Simulation summary

Within HSE06, K2NaCr3H12 in C2/c is found to have a computed least direct gap of 3.23 eV.
BiZn23Fe3O30 in Cm was studied in r2SCAN+U, where its largest atomic moment equals 3.77 μB, its magnetisation equals 0.00 T and its lead of parallel spins over the best other order equals -232 meV per magnetic atom.
GeBPO5 in Pmmn was studied in r2SCAN+rVV10, where its volume equals 15 Å³ per atom.
TiMoP2 in Imm2 was studied in r2SCAN, where its magnetic moment equals 0.0 μB per atom.
Within HSE06, vanadium monoxide in P63/mmc is found to have a magnetic moment of 0.0 μB per atom.
Experiment gives KFe2S3 (Cmcm) a density of 3.1 g/cm³ (rasvumite). Within r2SCAN+rVV10, KFe2S3 in Cmcm is found to have a density of 3.10 g/cm³, an energy above competing phases of -32 meV/atom and a cohesive energy of 4.23 eV/atom.
a (11-20)-oriented Al3SiBC4 surface in R3m was studied in r2SCAN, where its surface energy equals 1.9 J/m².
GaV2O4 in P2/c was studied in r2SCAN+U+rVV10, where its largest atomic moment equals 2.04 μB, its magnetisation equals 0.00 T and its lead of parallel spins over the best other order equals -103.9 meV per magnetic atom.
As measured, SrSiN2 (P21/c) has a volume of 13.81 Å³/atom (diffraction). SrSiN2 in Cmce was studied in SCAN, where its volume equals 14 Å³ per atom.
Within r2SCAN, MgVCrCuZnSn in C2/m is found to have a volume of 16 Å³ per atom.
Within r2SCAN, Mn3Ni2Be20Al5 in C2 is found to have a shear modulus of 147.5 GPa and a Young's modulus of 322 GPa.
LaSbTe3 in P21/m was studied in r2SCAN+rVV10, where its computed band gap equals 0.1 eV.
FeNi3Al2 in P-3m1 was studied in r2SCAN, where its lead of parallel spins over the best other order equals -42.6 meV per magnetic atom.
K2ReCl2F4 in R-3 was studied in r2SCAN, where its formation energy equals -2.3 eV per atom.
Pd5Ge in C2/m was studied in r2SCAN with the coupling to phonons, where its Sommerfeld coefficient γ in r2SCAN equals 8.92 mJ/(mol K²).
Within r2SCAN, CaGe8 in P63mc is found to have a formation energy of -0.2 eV per atom.
MnPd7 in Fm-3m was studied in r2SCAN, where its magnetic moment equals 0.8 μB per atom.
Within r2SCAN+U, CuCrTiO4 in P21/m is found to have a volume of 10 Å³ per atom.
TaFe2Rh in P4/mmm was studied in r2SCAN (remark: the magnetic order is undecided), where its magnetic moment equals 1.3 μB per atom.
CsAg(NO3)F in P-6m2 was studied in HSE06, where its computed least direct gap equals 4.13 eV.
Within r2SCAN, Ni2TiS4 in Imma is found to have a volume of 17 Å³ per atom.
Rh2FeAl in P4/mmm was studied in the RPA on formation and cohesion (on r2SCAN's orbitals), where its cohesive energy by the RPA equals 5.34 eV per atom and its formation energy by the RPA equals -0.66 eV per atom.
Zr3C in P-3m1 was studied in r2SCAN, where its largest atomic moment equals 0.09 μB, its magnetisation equals 0.00 T and its size of the spin polarisation at Fermi level equals 0.00 %.
Within r2SCAN, Au7Sn2C in P-1 is found to have a density of 13.84 g/cm³, an energy above competing phases of 47 meV/atom, a cohesive energy of 3.81 eV/atom and a states at Fermi level of 0.28 per eV per atom.
Within PBEsol, Co3Ni4B3 in P63mc is found to have a formation energy of -0.3 eV per atom.
a (10-14)-oriented magnesium silicon nitride surface in R-3m was studied in r2SCAN, where its surface energy equals 1.1 J/m².
Within r2SCAN, CaSc2Si2 in P42/mnm is found to have a magnetic moment of 0.0 μB per atom.
a (201)-oriented Co2CuGa4 surface in P4/mmm was studied in r2SCAN, where its surface energy equals 1.2 J/m².
Within spin-polarised G₀W₀@HSE06 (with r2SCAN+U's spin-orbit coupling added), Li2MgIn2VO6 in C2/m (start: HSE06) is found to have a band gap by G0W0 from HSE06 with spin-orbit coupling of 2.23 eV, a splitting of the conduction edge between the spins by G0W0 from HSE06 with spin-orbit coupling of 0.00 eV and a margin from the conduction edge up to the lowest empty d level by G0W0 from HSE06 with spin-orbit coupling of 3.79 eV.
NiAlO2 in P21/m was studied in r2SCAN+U, where its formation energy equals -2.2 eV per atom.
AgCd2FeTe4 in I-42m was studied in r2SCAN+rVV10, where its bulk modulus equals 46 GPa.
ScNi4Si3 in Pmmn (compare: mixture) was studied in BEEF-vdW against the same mixture relaxed again, where its energy in BEEF-vdW above the mixture of its competing phases equals 3 meV per atom.